DFT results

| compound | symmetry | system | functional | remark | top zone-centre optical mode [cm-1] | experimental value |
|---|---|---|---|---|---|---|
| Cd2ZnS2Se | Imm2 | - | PBEsol | without LO-TO splitting | 307 | - |
| trigonal selenium | - | uniaxial [11-20] strain of +3% | PBE+D3(BJ) | without LO-TO splitting | 206 | unstrained Se (trigonal, P3121): highest zone-centre phonon = 238 cm⁻¹ (A1 mode, Raman) |
| Bi₃Sb (bismuth antimonide) | R3m | (0001) biaxial strain, ε = +0.5% | PET-OMAD-S (machine-learned potential) | without LO-TO splitting | 126 | - |
| ScInN₂ (scandium indium nitride) | P4/mmm | - | PET-OMat-S (machine-learned potential) | without LO-TO splitting | 499 | - |
| BaBeSe₂ (barium beryllium selenide) | P3m1 | - | PBEsol | without LO-TO splitting | 498 | - |
| indium antimonide-I | - | - | PBE | without LO-TO splitting | 165 | highest zone-centre phonon = 180 cm⁻¹ (zinc blende, Raman spectroscopy) |
| perovskite potassium magnesium hydride | - | +1.5% biaxial strain parallel to (001), zero out-of-plane strain | SevenNet-l3i5 (machine-learned potential) | without LO-TO splitting | 896 | - |
| Hf₂ZrTiS₈ (hafnium zirconium titanium sulfide) | P2/m | uniaxial [010] strain of +1.5% | PET-OMat-S+D3(BJ) (machine-learned potential) | without LO-TO splitting | 342 | - |
| AlIn₃As₄ (aluminum indium arsenide) | P-43m | same cell size and shape as AlGa₃As₄ | PET-OMat-S (machine-learned potential) | without LO-TO splitting | 392 | - |
| Hf₃CrN₄ (hafnium chromium nitride) | C2/m | - | MACE-MPA-0 (machine-learned potential) | without LO-TO splitting | 511 | - |
| SrCd₂P₂ (strontium cadmium phosphide) | P-3m1 | - | SevenNet-0 (machine-learned potential) | without LO-TO splitting | 241 | - |
| TiSnS₄ (titanium tin sulfide) | P-3m1 | - | PET-MAD-S 1.6+D3(BJ) (machine-learned potential) | without LO-TO splitting | 385 | - |
| InAlPAs | R3m | - | PBEsol | without LO-TO splitting | 377 | - |
| rock-salt ZrN | Fm-3m | - | LDA | without LO-TO splitting | 510 | - |
| In₂NP | P-4m2 | - | MACE-MPA-0 (machine-learned potential) | without LO-TO splitting | 403 | - |
| Pb₂TeS | P4/mmm | strained +1.8% in shear between [110] and [001] | PET-OMAD-S (machine-learned potential) | without LO-TO splitting | 97 | - |
| Zn₂HfZrO₆ (zinc hafnium zirconium oxide) | Fm-3m | - | r²SCAN | without LO-TO splitting | 935 | - |
| fct iron platinum | - | - | SevenNet-l3i5 (machine-learned potential) | without LO-TO splitting | 213 | - |
| PbHgSe₂ (lead mercury selenide) | - | atomically thin sheet, biaxially strained in plane by -1.5% | PET-MAD-S 1.6 (machine-learned potential) | without LO-TO splitting | 180 | - |
| SnSi₃O₈ | Immm | - | r²SCAN+D3(BJ) | without LO-TO splitting | 954 | - |
| Au2PbSb2 | Cmcm | - | PBE | without LO-TO splitting | 211 | - |
| rock-salt lead selenide | - | [110] axis strained by +3%, remaining dimensions unchanged | rev-vdW-DF2 | without LO-TO splitting | 47 | unstrained PbSe (NaCl type, Fm-3m): zone-centre TO phonon = 44 cm⁻¹ (77 K) |
| TaNbC₂ (tantalum niobium carbide) | P4/mmm | uniaxial [110] strain of +1.5% | PET-OMat-S (machine-learned potential) | without LO-TO splitting | 576 | - |
| hexagonal-diamond Ge | P63/mmc | +3% uniaxial strain along [11-20] | PBE | without LO-TO splitting | 271 | unstrained Ge (4-layer polytype, P63/mmc): highest zone-centre phonon = 299 cm⁻¹ (powder, Raman) |